SnSiO4 (Pmn21); DD-RSH-CAM; theoretical minimum vertical band gap: 5.699 eV
Ca3STe2 (P-3m1); HSE06 hybrid DFT; theoretical minimum vertical band gap: 3.233 eV
ordered Mg0.5Cd0.5Se (R3m), under uniaxial strain of -3.6% in the [0001] direction; HSE06 hybrid DFT; theoretical band-gap energy: 2.30 eV
zinc orthosilicate (I-42d), external pressure of 6 GPa; r2SCAN meta-GGA; cell volume per atom: 10.9 Å³ per atom [experimental value: Zn2SiO4 (R-3) at ambient pressure: volume = 12.52 Å³/atom (diffraction)]
zinc-blende cadmium(II) selenide (F-43m), under uniaxial strain of -3% in the [110] direction; optB86b-vdW; lowest zone-center optical phonon frequency (negative if imaginary): 162.8 cm-1
Ga2ZnSe2 (C2/m), at the lattice parameters of HgGa2Se2; PBEsol0; theoretical band-gap energy: 2.13 eV
VNb2C2 (R-3m); MACE-MPA-0 (machine-learned potential); C44: 89.39 GPa; Hill-averaged Poisson ratio: 0.316; longitudinal wave velocity of the polycrystalline aggregate: 7.836 km s⁻¹; S-wave velocity of the polycrystalline material: 4.065 km s⁻¹; elastic Debye temperature θ_D: 589.4 K
W3ZrO8 (P1); GGA-PBEsol (remark: doubtful: the cell and its end members may not have kept one structure); ΔH_mix relative to ZrO2 (P21/c) and WO2 (P21/c): 65.91 meV atom⁻¹
Sc2NiS4 (C2/m); r²SCAN+rVV10 (remark: not the ground state); formation energy: -1.68 eV/atom
Fe7NiN2 (I4/mmm); GGA-PBEsol; theoretical band-gap energy: 0.00 eV
cubic antiperovskite Ca3GeO (Pm-3m); HSE06 hybrid DFT; lattice parameter a: 4.717 Å; mass density: 3.305 g/cc; average nearest-neighbor distance ⟨d_NN⟩: 2.554 Å; mean bond length at the Ge site for 12-fold coordination: 3.335 Å [experimental value: a = 4.728 Å (diffraction)]
Co4Ru2ScZrC2 (I4/mmm); r2SCAN meta-GGA; mass density: 8.315 g/cc; average nearest-neighbor distance ⟨d_NN⟩: 2.102 Å; lattice parameter a: 5.445 Å; c: 8.056 Å; mean bond length at the Sc site for 12-fold coordination: 2.765 Å; mean bond length at the Zr site for 12-fold coordination: 2.765 Å